First-principles data

| Formula | Space group | Case | expt. | Functional | Volume [Å³/atom] |
|---|---|---|---|---|---|
| MoWS₂TeSe | P3m1 | (1+1) SL | - | PET-MAD-S 1.6+D3(BJ) (machine-learned potential) | 20.2 |
| Cu₂NiCo | P3m1 | - | - | PET-OMat-S (machine-learned potential) | 11.3 |
| CuPt-type AlInP₂ | - | - | - | GFN1-xTB (tight binding) | 23.8 |
| cinnabar-type CdTe | P3221 | - | CdTe (F-43m): volume 34.01 Å³/atom (diffraction) | PET-OMAD-S (machine-learned potential) | 30.4 |
| IrPt | R-3m | 1 + 1 superlattice | - | r2SCAN | 14.8 |
| Ti2Zr2SiGe | C2/m | 2 + 2 superlattice | - | PBEsol | 17.6 |
| Mo₂Se₃Te | P3m1 | - | - | PET-OMat-S+D3(BJ) (machine-learned potential) | 20.8 |
| CdMg3Se2S2 | Cm | 1 + 1 superlattice | - | TPSS | 25.6 |